Calculated properties

TiVO₄ (Pnc2) (-3.6% biaxial strain in the (100) plane) was studied in DFT (r2SCAN), where its DOS within ~0.4 eV of E_F equals 0.401 states/eV per atom, its electron spin polarization in an energy window around E_F equals 99.91 % and its maximum site-projected spin moment equals 1.022 μB. CrSnS4 (Cmmm) was studied in DFT-PBEsol (remark: doubtful: it includes the strain energy of another functional's geometry), where its E_f equals -0.3 eV/atom. Within DFT-PBEsol, ZrNi4Zn (F-43m) (+1.6% uniaxial strain along [001], other dimensions held) is found to have an average nearest-neighbor distance of 2.487 angstrom, a distance from zirconium to the closest atom in its first coordination shell of 2.777 angstrom and a first-shell Zr bond distance (max.) of 2.908 angstrom. Within DFT-PBE, Ti₁₂BCSi₄ (P6̄2m) (-1.6% biaxial strain in the (0001) plane) is found to have a calculated energy band gap of 0.0 eV. Within DFT-PBEsol, InTe (Pnnm) is found to have a mass per unit volume of 6.713 g/cm^3, an average nearest-neighbor distance of 2.861 angstrom, a unit cell dimension a of 4.612 angstrom, a lattice constant b of 11.74 angstrom, a c lattice constant of 4.429 angstrom and an average nearest-neighbor distance at the 3-coordinate Te site of 2.914 angstrom. In experiments on InTe (I4/mcm), the density is 6.29 g/cm³ (298 K). Within DFT (LDA), SbVSe₄ (P6̄m2) (-1% biaxial strain in the (0001) plane) is found to have a DOS within ~0.2 eV of E_F of 0.459 states/eV per atom, an electron spin polarization in an energy window around E_F of -27.07 % and a maximum site-projected spin moment of 1.102 μB. Within DFT-PBE, Zr₆GaSn (P6̄m2) (-1% biaxial strain in the (0001) plane) is found to have a unit cell dimension a of 6.162 angstrom, a c lattice constant of 5.164 angstrom, a mass per unit volume of 7.193 g/cm^3, an average nearest-neighbor distance of 3.047 angstrom, a distance from gallium to the closest atom in its first coordination shell of 3.081 angstrom and a first-shell Ga bond distance (max.) of 3.117 angstrom. Within DFT (r2SCAN), hcp Pb (P63/mmc) is found to have an average volume per atom of 31 A^3/atom. When Pb (P63/mmc) is measured, the volume is 29.31 Å³/atom (diffraction). LiCdC12 (P6/mmm) was studied in DFT (LDA) (remark: doubtful: it includes the strain energy of another functional's geometry), where its E_f equals 0.1 eV/atom. LuF₃ (P3̄c1) (+3.6% uniaxial strain along [0001], other dimensions held) was studied in DFT-PBEsol, where its average nearest-neighbor distance equals 2.228 angstrom, its distance from lutetium to the closest atom in its first coordination shell equals 2.191 angstrom and its first-shell Lu bond distance (max.) equals 2.392 angstrom. NaCaBr₃ (Pm3̄m) was studied in DFT (r2SCAN), where its average volume per atom equals 36 A^3/atom. Within DFT-PBE, WSiC₂ (P6₃mc) (-3% biaxial strain in the (0001) plane, other dimensions held) (remark: without LO-TO splitting) is found to have a highest Γ-point phonon frequency of 845 cm-1. Within r2SCAN+D3(BJ), CdPSe₃ (R3̄) (-2% biaxial strain in the (0001) plane) is found to have a (0001) out-of-plane strain of 1.350 %. cubic perovskite RbPbBr₃ was studied in DFT-PBEsol, where its orientationally averaged effective hole mass (harmonic average) equals 0.125 m₀. Within revPBE, Mo₄FeCoB₄ (P4/m) (-1% biaxial strain in the (110) plane) is found to have a magnetic moment per atom of 0.2 μB/atom. MoWO6 (Amm2) (+1.6% biaxial strain in the (001) plane) was studied in DFT-PBEsol, where its unit cell dimension a equals 7.511 angstrom, its lattice constant b equals 5.574 angstrom, its c lattice constant equals 5.435 angstrom, its mass per unit volume equals 5.485 g/cm^3, its average nearest-neighbor distance equals 1.798 angstrom and its distance from molybdenum to the closest atom in its first coordination shell equals 1.740 angstrom. Within DFT-PBEsol, Al₂AsSb (P3m1) (-1% biaxial strain in the (0001) plane) is found to have an average volume per atom of 26 A^3/atom. 1T-HfSe2 (P-3m1) was studied in HSEsol, where its calculated energy band gap equals 0.8 eV. In the lab, it shows a band gap of 1.13 eV (n-type). S (P3₁21) was studied in HSE06@PBE, where its calculated E_g (direct) equals 3.681 eV. FeCo₂Pd (C2/m) was studied in DFT-PBEsol, where its mass per unit volume equals 9.679 g/cm^3, its average nearest-neighbor distance equals 2.495 angstrom, its unit cell dimension a equals 4.989 angstrom, its lattice constant b equals 8.413 angstrom, its c lattice constant equals 2.512 angstrom and its interaxial angle β in the conventional cell equals 114.3 degrees. Within MACE-MPA-0+D3(BJ) (machine-learned potential), Mg₄Zn₃O₇ (Imm2) (+2% biaxial strain in the (010) plane) is found to have an average volume per atom of 10 A^3/atom. MgBi₂TiO₆ (R3) (+1.6% biaxial strain in the (0001) plane) was studied in HSEsol (remark: doubtful: the step to a band edge, which was taken from another method's bands, may not hold here), where its calculated E_g (direct) equals 3.763 eV. Within DFT (r2SCAN), Ag2SrSnS4 (C2/m) is found to have a calculated energy band gap of 0.0 eV. Within DFT-PBE, PdRuFe4 (Cmme) is found to have a unit cell dimension a of 2.911 angstrom, a lattice constant b of 4.293 angstrom, a c lattice constant of 24.93 angstrom, a mass per unit volume of 9.185 g/cm^3 and an average nearest-neighbor distance of 2.476 angstrom.